DFT results

According to SevenNet-l3i5 (machine-learned potential), YSc3AlInAs6 (space group Pmm2) (remark: without LO-TO splitting) has a highest-frequency Γ mode without LO–TO splitting of 249 cm⁻¹.
At the rigid-ion Morse (force field) level, ordered Mg2Ge0.5Sn0.5O4 (space group P3m1) (remark: without LO-TO splitting) shows a highest-frequency Γ mode without LO–TO splitting of 880 cm⁻¹.
At the PBEsol level, B1 Ga1 P2 (space group R3m) shows a lowest zone-center optical phonon frequency (negative if imaginary) of 122.8 cm⁻¹.
At the PBE level, ordered VTa0.5Nb0.5O4 (space group Pm) (NM calculation) shows a near-Fermi-level density of states (DOS, window half-width ≈ 0.4 eV) of 0.709 states/eV per atom.
At the MACE-MPA-0 (machine-learned potential) level, ZnSnO3 (space group R32) shows a G_VRH of 49.76 GPa, an isotropic Young's modulus in the Voigt–Reuss–Hill (VRH) scheme of 135.0 GPa, an elastic stiffness c11 of 246.4 GPa, an elastic stiffness c12 of 141.6 GPa, an elastic stiffness c13 of 101.0 GPa and an elastic stiffness c33 of 238.2 GPa.
When unstrained Al1 B2 (hexagonal Al1 B2-type, P6/mmm) is measured, the highest zone-centre phonon is 980 cm⁻¹ (Raman scattering). At the PBE level, Al1 B2 (space group P6/mmm) ((0001) plane strained biaxially by -4.5%, remaining dimensions unchanged) (remark: without LO-TO splitting) shows a highest-frequency Γ mode without LO–TO splitting of 1159 cm⁻¹.
According to PET-OMAD-S (machine-learned potential), Ge3 Pd1 Pt3 Si1 (space group Pm) (ε_biax = -1% in the (001) plane) has a volume of 15.6 Å³/atom.
As measured, MnTiO3 (R-3) has an ordered moment of 4.55 μB (for Mn, at 4.2 K, by neutron diffraction). According to PBE+U, pyrophanite (MnTiO3) (space group R-3) has a reciprocal of the direction-averaged inverse hole effective mass of 2.692 m_e and a largest local magnetic moment (spin contribution) of 4.454 μB.
According to PBE, Ba1 Fe4 P4 Zr1 (space group C2/m) (ε_biax = +1.6% in the (100) plane) has a near-Fermi-level density of states (DOS, window half-width ≈ 0.2 eV) of 0.640 states/eV per atom and a half-trace of the in-plane stress tensor (compression negative) of 4.111 GPa.
According to r²SCAN, O2 Ti1 (space group P3_121) (+0.5% uniaxial deformation along [11-20]) has a strain energy per atom of 0.086 meV/atom and a uniaxial tensile stress (negative in compression) of 0.266 GPa.
According to RPBE, Ge2Si5C5 (space group Cm) (remark: doubtful: it includes the strain energy of another functional's geometry) has a heat of formation of 0.58 eV per atom.
At the MACE-MPA-0 (machine-learned potential) level, Bi1 Cs1 Nb2 O7 (space group P4/mmm) (remark: without LO-TO splitting) shows a highest-frequency Γ mode without LO–TO splitting of 874 cm⁻¹.